Calculated properties

compound	symmetry	case	method	result	experiment
Mo2Cu	No. 225	-	PBE	DOS within ~0.2 eV of E_F 0.904 states/eV per atom; average Fermi velocity 4.588 10⁵ m/s	-
B2 TiPt	No. 221	-	LDA	DOS within ~0.2 eV of E_F 1.399 states/eV per atom; average Fermi velocity 4.007 10⁵ m/s; c11 173.8 GPa; c12 238.6 GPa; c44 57.89 GPa	-
HfTe2	P-3m1	-1% biaxial strain in the (0001) plane	LDA	DOS within ~0.2 eV of E_F 0.321 states/eV per atom; average Fermi velocity 5.457 10⁵ m/s	-
CsCl-type FeAl	-	+2.4% (001) biaxial strain	r2SCAN	DOS within ~0.2 eV of E_F 1.127 states/eV per atom; average Fermi velocity 3.233 10⁵ m/s; spin polarisation in the vicinity of the Fermi level -58.15 %; max. atomic spin moment m_s 1.936 μ_B	unstrained FeAl (Pm-3m): ordered moment 0 μB (for Fe)
Ti3WIrCu5	No. 38	at 8 GPa	r²SCAN+rVV10	DOS within ~0.2 eV of E_F 0.607 states/eV per atom	-
MoReS3Se	P3m1	-	r2SCAN	DOS within ~0.2 eV of E_F 0.405 states/eV per atom	-
alpha-Fe	-	-	AM05	DOS within ~0.2 eV of E_F 0.935 states/eV per atom; average Fermi velocity 4.140 10⁵ m/s; spin polarisation in the vicinity of the Fermi level 46.20 %; Hill shear modulus 99.42 GPa; Hill Young's modulus E_H 258.1 GPa; c11 308.4 GPa	shear modulus 81.6 GPa (293 K), Young's modulus 211.4 GPa (293 K, soft), C11 237 GPa (α, single crystal)
TiNiGe2Si2	C2	at 10 GPa	PBEsol	DOS within ~0.2 eV of E_F 0.558 states/eV per atom	-
purple plague (AuAl2)	No. 225	-1% strain applied along the [111] axis	LAK	DOS within ~0.2 eV of E_F 0.294 states/eV per atom; average Fermi velocity 11.21 10⁵ m/s; E(ε) − E(0) 0.908 meV/atom; axial stress under uniaxial loading (tensile positive) -1.555 GPa	-
Ca2NbPbO6	No. 123	-	PBEsol	DOS within ~0.2 eV of E_F 0.090 states/eV per atom	-
Al2B3N2P3	No. 8	+1.5% strain applied along the [010] axis	LDA	DOS within ~0.2 eV of E_F 0.119 states/eV per atom; axial stress under uniaxial loading (tensile positive) 4.509 GPa	-
LaRh2Ge2	No. 139	at 8 GPa	revPBE	DOS within ~0.2 eV of E_F 0.515 states/eV per atom	-